According to PET-OMat-S (machine-learned potential), Ni6 Ta1 Zn1 (space group P-6m2) has a volume of 11.8 Å³ per atom. According to LAK, Ag1 In1 Sn2 (space group Pmm2) (remark: doubtful) has a mean density of states in a window of roughly ±0.2 eV centred on E<sub>F</sub> of 0.351 states/eV per atom. At the HSE06 level, Ge2 S3 Sb1 Sc1 Se2 (space group Cm) shows an avg. distance from Se to its 4 NNs of 2.736 Å and an avg. distance from S to its 4 NNs of 2.696 Å. According to PBEsol, Cl1 Lu1 Mo1 O4 (space group P-1) has a formation energy from the elements of -2.51 eV atom⁻¹. At the LDA level, Zr2PdAu3 (space group P4mm) shows a mean density of states in a window of roughly ±0.2 eV centred on E<sub>F</sub> of 0.444 states/eV per atom. According to mBJ, BeZnGe2As4 (space group I-4) has a calculated VBM–CBM gap of 1.17 eV. According to HSE06, Fe1 O3 Sc1 (space group Amm2) (remark: not the ground state) has a largest local magnetic moment (spin contribution) of 4.010 μ_B. In experiments on Fe1 O3 Sc1 (R3c), the ordered moment is 3.71 μB (for Fe, roughly, at 5 K). At the r2SCAN level, sinoite (Si<sub>2</sub>N<sub>2</sub>O) (ε<sub>biax</sub> = -3% in the (010) plane) shows a lowest optical phonon frequency at Γ (imaginary shown as negative) of 205.3 cm^-1, a lattice thermal conductivity (κ<sub>xx</sub> + κ<sub>yy</sub> + κ<sub>zz</sub>)/3 at 300 K of 84.34 W m-1 K-1 and a direction-averaged lattice contribution to the thermal conductivity at 300 K with every element isotopically pure of 85.59 W m-1 K-1. At the r2SCAN+rVV10 level, Z-phase TaCrN (space group P4/nmm) shows a volume of 11.0 Å³ per atom. According to PBEsol, Al1 Nb1 O4 (space group F-43m) (in the GaNbO<sub>4</sub> lattice) has a lowest optical phonon frequency at Γ (imaginary shown as negative) of 133.8 cm^-1. At the PET-OMat-S (machine-learned potential) level, Cu3Ni3Sn2 (space group Fmmm) (+3% biaxial strain in the (100) plane) (remark: without LO-TO splitting) shows a highest phonon wavenumber at q = 0 (without LO–TO splitting) of 238 cm^-1. At the LDA+SOC level, CaScS2 (space group P63/mmc) (on the lattice of CaYS2) shows a calculated VBM–CBM gap of 0.00 eV. According to PBEsol, F6 Li1 Rb1 Zr1 (space group P312) has a lowest optical phonon frequency at Γ (imaginary shown as negative) of 62.20 cm^-1, a relative permittivity ε<sub>r</sub> (electronic contribution, averaged over directions) of 2.022, a mean long-wavelength refractive index of 1.422 and a n<sub>e</sub> − n<sub>o</sub> of -0.021. At the r2SCAN+D3(BJ) level, Be1 Br2 Cl1 Rb1 (space group Cmc2<sub>1</sub>) (remark: doubtful: it includes the strain energy of another functional's geometry) shows a mixing energy relative to RbBeCl<sub>3</sub> and RbBeBr<sub>3</sub> in the Cmc21 structure of -1.815 meV per atom. According to HSE06+D3, CdI2-type NiO<sub>2</sub> has an a of 2.761 Å, a density ρ of 4.971 g/cm³, a nearest-neighbor distance averaged over all atoms of 1.846 Å, a minimum first-shell distance around Ni of 1.846 Å and a longest Ni bond length in the first coordination shell of 1.846 Å. At the SCAN0 level, C1 Si1 (space group Imm2) shows a volume of 11.1 Å³ per atom. Experimentally, C1 Si1 (R3m) has a volume of 10.33 Å³/atom (diffraction). According to r2SCAN, Ir5Co3 (space group P4/mmm) has a magnetic moment per atom of 0.81 μB/atom. According to HSE06, P1 Te1 Y2 (space group R-3m) (remark: without LO-TO splitting) has a highest phonon wavenumber at q = 0 (without LO–TO splitting) of 301 cm^-1. According to r2SCAN, Sr4Ti3O10 (space group I4/mmm) (+0.8% biaxial strain in the (110) plane) has a strain-induced change in total energy of 1.662 meV per atom and a mean in-plane stress σ<sub>∥</sub> (positive = tensile) of 2.595 GPa. According to PET-OMAD-S (machine-learned potential), Ga2 Sb1 (space group P6<sub>3</sub>/mmc) (uniaxial [0001] strain of +2.4%) has a volume of 21.6 Å³ per atom. At the HSE06+D3 level, Br1 Cl1 Lu1 Sc1 Se2 (space group Pmm2) shows a calculated VBM–CBM gap of 2.53 eV. At the r2SCAN+SOC level, Sb2Ga2PAs3 (space group Pmm2) shows a calculated VBM–CBM gap of 0.00 eV. At the PET-OMAD-S (machine-learned potential) level, Nb6PdAu (space group Pm-3) shows a volume of 17.1 Å³ per atom. According to r2SCAN, Au2 Cu1 Y1 (space group I4/mmm) (in the YPtAu<sub>2</sub> lattice) has an ab-plane ρ × λ of 11.76 10⁻¹⁶ Ω m² and a ρλ figure of merit for c-axis transport of 19.10 10⁻¹⁶ Ω m².